Q: What does GGA-PBEsol give for a neutral In interstitial in InAl5PAs5 (P1) (36-atom cell)?
A: The calculated widest gap near the Fermi level is 0.475 eV and the calculated gap between filled and empty levels is 0.000 eV.

Task: estimate the HSE06 result for triclinic Pb10Al2Mg3S15 (P1) (close dopant pair).
Answer: calculated widest gap near the Fermi level 0.457 eV and calculated gap between filled and empty levels 0.016 eV

Task: estimate the HSE06 result for KMg4Sb3 (P4/mmm).
Answer: calculated widest gap near the Fermi level 1.229 eV and calculated gap between filled and empty levels 1.229 eV

Task: estimate the HSE06 result for Sn substituting for Bi (8-fold site) in Ba2MgBi2 (Cmc21) (1 in 12).
Answer: calculated widest gap near the Fermi level 0.653 eV and calculated gap between filled and empty levels 0.000 eV

Q: What does HSE06 give for W at the Sn position (W_Sn) in stannite SnZnCu2Se4 (1 of 4 replaced)?
A: The calculated widest gap near the Fermi level is 0.426 eV, the calculated gap between filled and empty levels is 0.426 eV, the net spin moment of the cell is 2 μB and the largest spin moment on one atom is 1.477 μB.
Experimentally, undoped SnZnCu2Se4 (kesterite) has a band gap of 1.0 eV (direct).

Q: What does HISS give for a neutral vacancy on the As sublattice (V_As) (site 6 of 8) in rhombohedral ordered In0.75Al0.25As (R3m) (cell size N_atoms = 48)?
A: The calculated widest gap near the Fermi level is 0.536 eV, the calculated gap between filled and empty levels is 0.000 eV and the largest spin moment on one atom is 0.106 μB.

Q: What does LDA give for Cs at the Rb position (Cs_Rb) in cubic IrK2RbH6 (Fm-3m) (1 of 4 replaced)?
A: The calculated widest gap near the Fermi level is 3.015 eV and the calculated gap between filled and empty levels is 3.015 eV.

Task: estimate the r2SCAN+D4 result for Te at the As position (Te_As) (site 3 of 3) in orthorhombic ordered In0.5Al0.5As0.75Sb0.25 (Pmm2) (1 of 12 replaced).
Answer: calculated widest gap near the Fermi level 0.614 eV and calculated gap between filled and empty levels 0.000 eV

Q: What does GW (G0W0@r2SCAN) give for Bi at the Ge position (Bi_Ge) in rhombohedral CaB2GeO6 (R-3) (1 of 4 replaced)?
A: The calculated widest gap near the Fermi level is 3.422 eV and the calculated gap between filled and empty levels is 2.010 eV.

Q: What does HSE06 give for tetragonal scheelite VBiO4 (I41/a)?
A: The calculated widest gap near the Fermi level is 3.290 eV and the calculated gap between filled and empty levels is 3.290 eV.

Q: What does r²SCAN give for monoclinic YKSiS4 (P21)?
A: The calculated widest gap near the Fermi level is 3.221 eV and the calculated gap between filled and empty levels is 3.221 eV.

Task: estimate the AM05 result for triclinic Ga7N2P2As3 (P1).
Answer: calculated widest gap near the Fermi level 0.344 eV and calculated gap between filled and empty levels 0.344 eV

Task: estimate the r2SCAN+rVV10 result for Bi substituting for Te in TeO2 (C2/c) (1 in 8).
Answer: calculated widest gap near the Fermi level 2.977 eV and calculated gap between filled and empty levels 0.000 eV
Experiment gives undoped TeO2 (P43212) a band gap of 3.69 eV (powder, 295 K, diffuse reflectance).

Task: estimate the r²SCAN result for S at the Se position (S_Se) (site 2 of 2) in rhombohedral CrNaSe2 (R3m) (1 of 14 replaced) (remark: doubtful).
Answer: calculated widest gap near the Fermi level 1.037 eV and calculated gap between filled and empty levels 1.037 eV

Task: estimate the HSEsol result for Cd2Zn2S3Se (Fmm2).
Answer: calculated widest gap near the Fermi level 2.140 eV and calculated gap between filled and empty levels 2.140 eV

Task: estimate the SOGGA11 result for monoclinic CdCu2SiS3Se (Cm).
Answer: calculated widest gap near the Fermi level 0.794 eV and calculated gap between filled and empty levels 0.794 eV